First-principles data

CoNiTi2O6 (space group R3), +1.5% uniaxial strain along [0001] / LAK / net moment 0.50 μB per atom
21R-silicon carbide, uniaxial strain ∥ [1-100]: +1.5% / Tersoff (force field) / volume 10.2 Å³ per atom [lab value: unstrained SiC (P3m1): volume 10.35 Å³/atom (diffraction)]
GdB6 (space group Pm-3m) / MACE-MPA-0 (machine-learned potential) / energy of formation -0.47 eV per atom
GeSSe, sheet, on the lattice of SnSSe / HSE06@PBE / theoretical smallest direct gap 1.399 eV
hexagonal cesium cobalt trichloride (space group P6_3/mmc), alternating spin-up and spin-down (0001) planes / AM05 / net moment 0.00 μB per atom
nickel, uniaxial strain ∥ [110]: -1.5% / RPBE / net moment 0.66 μB per atom [lab value: unstrained Ni (fcc, Fm-3m): saturation moment per atom 0.61 μB]
tetragonal CuSnPF (space group P4/mmm), shear strain of +1.5% between the [001] and [100] directions / LAK / density of states within about 0.2 eV of the Fermi level 0.130 states/eV per atom
CrGeTe2 (space group Pnnm) / PET-OMat-S (machine-learned potential) / volume 25.9 Å³ per atom
orthorhombic AlB2N3 (space group Cmcm), external pressure of 4 GPa / rev-vdW-DF2 / lattice constant a 2.664 Å / lattice constant b 14.34 Å / lattice constant c 6.036 Å / density 2.611 g/cm³ / mean distance to the nearest neighbour 1.485 Å
trigonal Al2Tl (space group P-3m1) / SevenNet-l3i5 (machine-learned potential) (remark: doubtful: it relaxed to a cell whose proportions differ from the given one's by over 8%; without LO-TO splitting) / top optical phonon 221 cm⁻¹
monoclinic Ga4ZnCdO8 (space group C2/m), +1% (001) biaxial strain, out-of-plane dimension fixed / HSE06@PBE / theoretical band gap 2.22 eV
aluminum, external pressure of 6 GPa / DFT (r2SCAN) / volume 15.0 Å³ per atom [lab value: Al (Fm-3m) at ambient pressure: volume 16.60 Å³/atom (diffraction)]
orthorhombic WZrGe2 (space group Immm) / PET-OMat-S (machine-learned potential) / energy of formation -0.06 eV per atom
monoclinic AlGaO3 (space group Cm), (100) plane strained biaxially by +3% / DFT-PBEsol / mean electron mass 0.30 electron masses
trigonal Re2SSeTe2 (space group P3m1), cell parameters taken from W2SSeTe2 / rev-vdW-DF2 / density of states within about 0.2 eV of the Fermi level 0.931 states/eV per atom / largest spin moment on one atom 0.004 μB
orthorhombic FeCuBaAs2 (space group F222), cell parameters taken from BaAgFeAs2 / DFT-PBE / mean distance to the nearest neighbour 2.705 Å / mean distance from the Cu site to its 4 nearest neighbours 2.490 Å